LaMn2GeSi (I4mm); SevenNet-0 (machine-learned potential); lowest Γ-point phonon frequency excluding acoustic modes (imaginary reported as negative): 105.1 cm^-1
Al4Ga3Ba (P4/mmm, #123); PET-OMat-S (machine-learned potential); average volume per atom: 21.6 A^3/atom
InGa3N4 (Pmm2), at 16 GPa; r2SCAN; computed minimum direct band gap: 1.619 eV [lab value: In0.25Ga0.75N (alloy, wurtzite, P63mc): band gap = 2.71 eV (film, spectroscopic ellipsometry)]
hexagonal delafossite CuScO2, +2.25% shear strain between [0001] and [11-20]; sX-LDA; computed minimum direct band gap: 4.271 eV [lab value: unstrained CuScO2 (3-layer polytype, R-3m): optical gap = 3.88 eV (powder, UV-vis absorption spectra)]
AuCaAs (P-6m2, #187), +4.5% uniaxial strain along [1-100]; PBEsol; average volume per atom: 22.5 A^3/atom
Ga3Sc4N7 (Immm, #71); r2SCAN; enthalpy of formation: -1.29 eV atom⁻¹
chalcopyrite AlAgSe2 (I-42d, #122); r2SCAN; theoretical density: 4.947 g cm⁻³; mean distance to the closest neighbouring atom: 2.462 Å; unit cell dimension a: 5.997 Å; lattice parameter c: 10.93 Å; mean distance d_avg of the 4 nearest atoms from the Se site: 2.529 Å [lab value: density = 5.07 g/cm³ (chalcopyrite, X-ray), a = 5.968 Å]
Al4CdP4Te (R3m, #160), -2% uniaxial strain along [11-20]; r2SCAN; lowest Γ-point phonon frequency excluding acoustic modes (imaginary reported as negative): 30.81 cm^-1
Po3TeSe8 (C2); r²SCAN+D3(BJ); theoretical density: 6.570 g cm⁻³; mean distance to the closest neighbouring atom: 2.533 Å; unit cell dimension a: 10.81 Å; cell parameter along the b axis: 8.180 Å; lattice parameter c: 7.934 Å; β (conventional cell): 92.37 °
ZrNb2W (P4/mmm); HSE06 (remark: doubtful: it includes the strain energy of another functional's geometry); enthalpy of formation: 0.09 eV atom⁻¹
CuZrHf4 (P4/mmm, #123); r2SCAN; enthalpy of formation: -0.03 eV atom⁻¹
Ge3SeS5 (R3, #146); r²SCAN+D3(BJ) (remark: without LO-TO splitting); maximum zone-center phonon frequency (no LO-TO splitting): 388 cm^-1
TiHf3CN3 (Pm-3m, #221); SevenNet-l3i5 (machine-learned potential); bulk elastic modulus: 274 GPa
Ca2SnO4 (Pbam), +3% biaxial strain in the (001) plane; PET-MAD-S 1.6 (machine-learned potential) (remark: without LO-TO splitting); maximum zone-center phonon frequency (no LO-TO splitting): 579 cm^-1
A15 Nb3Sb, +2.4% biaxial strain in the (110) plane; PET-MAD-S 1.6 (machine-learned potential); strain energy: 18.27 meV per atom; ⟨σ_∥⟩ (tension positive): 6.345 GPa
Zn2HgCdSe4 (P3m1, #156); PBEsol (remark: without LO-TO splitting); maximum zone-center phonon frequency (no LO-TO splitting): 224 cm^-1
Sn3SSe3Te2 (P3m1, #156); BEEF-vdW; enthalpy of formation: -0.23 eV atom⁻¹
Hg4Ag2B2Se3S5 (P1, #1); PET-MAD-S 1.6 (machine-learned potential); Voigt–Reuss–Hill shear modulus: 20.73 GPa; Hill-averaged Young's modulus: 55.92 GPa; highest Γ-point phonon frequency of the simulation cell: 615.5 cm^-1; energy relative to the composition-weighted average of AgHg2BS4 and AgHg2BSe4 in their Pmn21 forms: -4.204 meV per atom; isotropic Poisson ratio (VRH): 0.349; aggregate compressional wave velocity V_P: 3.633 km/s
InZn2YMg (F222, #22); r2SCAN; average volume per atom: 20.8 A^3/atom
Ta2W2Ir (I4/mmm); HISS (remark: without LO-TO splitting); maximum zone-center phonon frequency (no LO-TO splitting): 219 cm^-1
GaAg2Ba (R-3m, #166); r2SCAN (remark: doubtful); c-axis Drude plasma frequency: 1.900 eV
ScLiS2 (P3m1); HSE06; lowest Γ-point phonon frequency excluding acoustic modes (imaginary reported as negative): 166.7 cm^-1
zinc-blende ZnS (F-43m), -3% uniaxial strain along [001]; PBEsol; computed energy band gap: 2.03 eV [lab value: unstrained ZnS (sphalerite, F-43m): band gap = 3.6 eV]
Ca2Ba2O2SeTe (P3m1, #156); HSE06; computed energy band gap: 2.99 eV